First-principles data

Task: estimate the DFT (r2SCAN) result for La₆Pd₅Ag in Immm.
Answer: CIELAB lightness L* 78, CIE a* -8, b* coordinate in CIELAB colour space 3 and C* value in CIELAB color space 8

Task: estimate the DFT (r2SCAN) result for Hf₂AlSi₃ in Amm2.
Answer: CIELAB lightness L* 76, CIE a* -1, b* coordinate in CIELAB colour space -1 and C* value in CIELAB color space 1

Task: estimate the DFT (r2SCAN) result for MgNbCo₂ in Fm3̄m.
Answer: average net Bader charge per Mg atom 1.57 e, average net Bader charge per Nb atom 0.76 e and average net Bader charge per Co atom -1.17 e

Q: What does r2SCAN + spin-orbit coupling give for FeAsP in Pmn2₁?
A: The SOC-induced valence-band spin splitting is 0.00 meV and the spin-splitting energy ΔE (CB) is 5 meV.

Q: What does DFT (r2SCAN) give for Ag₆AuIn₂ in C2/m?
A: The interband ε_2 averaged over 800–2500 nm is 31.

Task: estimate the DFT (r2SCAN) result for SrCaPd2Ga4 in Amm2.
Answer: imaginary part of the dielectric constant due to interband transitions at 0.5 eV 46, imaginary part of the dielectric constant due to interband transitions at 0.75 eV 46, imaginary part of the dielectric constant due to interband transitions at 1 eV 33, imaginary part of the dielectric constant due to interband transitions at 1.25 eV 26, imaginary part of the dielectric constant due to interband transitions at 1.5 eV 18 and imaginary part of the dielectric constant due to interband transitions at 2 eV 12

Task: estimate the DFT (r2SCAN) result for Zn2TiO4 in Imma.
Answer: slope of E_g versus pressure -4.5 meV/GPa, calculated band gap volume deformation potential 0.79 eV, calculated logarithmic volume derivative of the minimum direct bandgap 1.38 eV and bulk modulus −V(∂P/∂V) 176 GPa
Measurements on Zn2TiO4 (alloy, Fd-3m) find a bulk modulus of 162 GPa (synchrotron XRD in a diamond-anvil cell).

Q: What does r2SCAN+rVV10 give for C₁₂H₁₁HgI₂N₉O in P1̄?
A: The 5d-projected electron count per Hg site in the occupied bands is 9.9, the occupied Hg 5d band center relative to the valence band maximum is -5.31 eV, the 2p-projected electron count per C site in the occupied bands is 2.6, the occupied C 2p band center relative to the valence band maximum is -5.04 eV, the 2p-projected electron count per O site in the occupied bands is 5.0 and the occupied O 2p band center relative to the valence band maximum is -3.14 eV.

Q: What does DFT (r2SCAN) give for YNi₃Sn₂ in P6̄2m?
A: The bare conduction-electron plasma energy E_p is 2.65 eV, the lowest principal unscreened plasma frequency is 1.92 eV, the lowest bulk plasmon energy is 14.39 eV, the plasmonic quality factor −ε_1/ε_2 at 633 nm is 0.13, the α_s (opaque sample) is 43 % and the light transmittance τ_v of a 10 nm layer is 33 %.

Task: estimate the DFT (r2SCAN) result for PdAu₆In₂ in C2/m.
Answer: (ρλ)_max (worst transport axis) 14.1 ×10⁻¹⁶ Ω m²

Task: estimate the DFT (r2SCAN) result for ZrTi2AuC in P4/mmm.
Answer: V_zz(Zr) -18.1 ×10²¹ V/m², EFG asymmetry parameter η at the Zr site 0.00, size of the Zr NMR quadrupolar coupling C_Q 76.9 MHz, maximum zirconium nuclear quadrupole resonance (NQR) frequency 23.1 MHz, V_zz(Ti) -12.8 ×10²¹ V/m² and EFG asymmetry parameter η at the Ti site 0.03

Task: estimate the r2SCAN+rVV10 result for Tl₂MgGeSe₄ in I4̄2m.
Answer: CBM effective mass 0.40 m₀

Q: What does DFT (r2SCAN) give for CaMgSn in Pnma?
A: The imaginary part of the dielectric constant due to interband transitions at 0.5 eV is 0.75, the imaginary part of the dielectric constant due to interband transitions at 0.75 eV is 0.82, the imaginary part of the dielectric constant due to interband transitions at 1 eV is 1.3, the imaginary part of the dielectric constant due to interband transitions at 1.25 eV is 3.8, the imaginary part of the dielectric constant due to interband transitions at 1.5 eV is 11 and the imaginary part of the dielectric constant due to interband transitions at 2 eV is 26.

Task: estimate the r2SCAN + spin-orbit coupling result for α-arsenic triselenide.
Answer: SOC-induced valence-band spin splitting 0.00 meV, coefficient α of the SOC-induced valence-band spin splitting 0.00 eV Å, spin-splitting energy ΔE (CB) 0.00 meV and spin-splitting parameter α of the conduction band 0.00 eV Å

Task: estimate the hybrid DFT (HSE06) result for CoNiCuSi in F4̄3m.
Answer: calculated E_gap 0.00 eV

Q: What does DFT (r2SCAN) give for MnNi₄Zn₅ in P4/mmm (remark: metallic, and in good metals electrons carry most of the heat)?
A: The Pugh's ductility index (B/G) is 2.41, the speed of longitudinal sound waves is 5.05 km s⁻¹, the transverse acoustic velocity is 2.61 km s⁻¹, the average sound speed v_avg is 2.92 km s⁻¹, the θ_Debye is 379 K and the minimum phonon thermal conductivity is 1.1 W/(m K).